In the lab, CsAu (Pm-3m) shows a volume of 38.71 Å³/atom (diffraction).
Q: What does PBE+D4 give for CsCl-type CsAu (space group Pm-3m, cubic)?
A: The mean atomic volume is 40.1 Å³ per atom.

Task: estimate the TPSS result for FeSi-type PtAl.
Answer: mean atomic volume 14.7 Å³ per atom

Q: What does DFT (LDA) give for AlP (space group P6_3mc, hexagonal) (at p = 10 GPa)?
A: The mean atomic volume is 18.4 Å³ per atom.

Task: estimate the GFN1-xTB (tight binding) result for Ge5Si3 (space group Pmm2).
Answer: mean atomic volume 23.4 Å³ per atom

Q: What does rigid-ion Morse (force field) give for ZrTiO4 (space group Cmmm) (+1.6% biaxial strain in the (100) plane)?
A: The mean atomic volume is 11.9 Å³ per atom.

Q: What does DFT (LDA) give for GaSb (space group I-4m2, tetragonal)?
A: The mean atomic volume is 22.2 Å³ per atom.

Task: estimate the DFT (PBE) result for Hg4SSeTe2 (space group R3m).
Answer: mean atomic volume 32.8 Å³ per atom

Task: estimate the r2SCAN+D3(BJ)-ATM result for beta-InSe (space group P63/mmc) (-4.5% biaxial strain in the (0001) plane).
Answer: mean atomic volume 28.0 Å³ per atom

Task: estimate the PBE+U result for Li3Cr3VO8 (space group C2/m, monoclinic).
Answer: mean atomic volume 9.8 Å³ per atom

Task: estimate the DFT (PBEsol) result for Mg3CdO4 (space group Pm-3m) (+1% biaxial strain in the (001) plane).
Answer: mean atomic volume 10.7 Å³ per atom

Task: estimate the DFT (PBE) result for HfTaNb2N4 (space group C2/m, monoclinic) (+2% strain applied along the [100] axis).
Answer: mean atomic volume 11.1 Å³ per atom

Task: estimate the PET-OMAD-S+D3(BJ) (machine-learned potential) result for RbAgGeF6 (space group P3m1, trigonal) (+1.6% strain applied along the [0001] axis).
Answer: mean atomic volume 14.5 Å³ per atom

Q: What does MACE-MPA-0 (machine-learned potential) give for Ga3AlO6 (space group R32, rhombohedral) (R32 site ordering, fraction of unlike pairs = 38%)?
A: The mean atomic volume is 9.6 Å³ per atom.

Q: What does rigid-ion Morse (force field) give for TiSiO4 (space group C2, monoclinic)?
A: The mean atomic volume is 18.8 Å³ per atom.

Q: What does DFT (PBEsol) give for CaZrCd4Sb4 (space group P2/m, monoclinic)?
A: The mean atomic volume is 26.4 Å³ per atom.

Q: What does DFT (PBE) give for ZrTa2TiSi4 (space group Pmm2, orthorhombic)?
A: The mean atomic volume is 16.1 Å³ per atom.

Q: What does DFT (PBE) give for Ga2AlN2As (space group P3m1, trigonal) (+2.4% strain applied along the [11-20] axis)?
A: The mean atomic volume is 15.0 Å³ per atom.

In experiments on MgO (Fm-3m), the volume is 9.34 Å³/atom (diffraction).
Task: estimate the DFT (PBEsol) result for MgO (space group Fm-3m, cubic).
Answer: mean atomic volume 9.3 Å³ per atom

Task: estimate the MACE-MPA-0 (machine-learned potential) result for YScAlN3 (space group C2/m, monoclinic).
Answer: mean atomic volume 11.6 Å³ per atom

Task: estimate the MACE-MPA-0 (machine-learned potential) result for Hf2NbCr2N5 (space group R3m) (-2% biaxial strain in the (0001) plane).
Answer: mean atomic volume 10.2 Å³ per atom

Task: estimate the DFT (PBEsol) result for Hf3TiSe8 (space group Cmmm, orthorhombic).
Answer: mean atomic volume 21.7 Å³ per atom

Task: estimate the PET-OMat-S (machine-learned potential) result for Co3InSnS2 (space group R-3m, rhombohedral) ((11-20) biaxial strain, ε = +1.5%).
Answer: mean atomic volume 16.1 Å³ per atom

Q: What does SevenNet-l3i5 (machine-learned potential) give for BaPbSn2O6 (space group Pmm2, orthorhombic)?
A: The mean atomic volume is 14.5 Å³ per atom.

Task: estimate the DFT (PBE) result for InAlN2 (space group I-42d, tetragonal).
Answer: mean atomic volume 13.1 Å³ per atom